DFT results

At the HSE12+SOC level, Ag1 Hf4 Hg1 N2 (space group P-6m2) (1/1 SL) shows a volume of 16.3 Å3/atom.
According to DFT (r2SCAN), In1 Sb4 Tl1 (space group P6/mmm) (1/1 SL) has a volume of 29.4 Å3/atom.
According to EAM (force field), Au1 Cu2 (space group Cmcm) has a volume of 13.7 Å3/atom.
According to PET-MAD-S 1.6 (machine-learned potential), zircon-type lutetium vanadate (space group I4_1/amd) has a volume of 12.7 Å3/atom. In the lab, it shows a volume of 12.80 Å³/atom (298 K, diffraction).
According to DFT (PBEsol), Al1 Ga1 Mg1 Se4 (space group P222) (3/3 SL) has a volume of 24.9 Å3/atom.
At the DFT (r2SCAN) level, B2 Ti1 V1 (space group Amm2) (3/3 SL) shows a volume of 9.8 Å3/atom.
At the OFR2 level, Na2NiCuAs2 (space group P-6m2) shows a volume of 19.4 Å3/atom.
At the SevenNet-0 (machine-learned potential) level, Cu1 Mn1 Na1 Se1 Te1 (space group P3m1) (3/3 SL) shows a volume of 23.7 Å3/atom.
At the DFT (r2SCAN) level, Fe2CoGe (space group F-43m) shows a volume of 11.5 Å3/atom.
At the DFT (PBEsol) level, tungsten hemiboride (W2B) (space group I4/mcm) shows a volume of 12.1 Å3/atom. When it is measured, the volume is 12.26 Å³/atom (diffraction).
According to r²SCAN+rVV10, Cr2 Re1 Ta4 W1 (space group Pmm2) has a volume of 15.5 Å3/atom.
At the PET-OMat-S (machine-learned potential) level, PdGa (space group Pm-3m) shows a volume of 15.1 Å3/atom. In the lab, PdGa (P213) shows a volume of 14.68 Å³/atom (295 K, diffraction).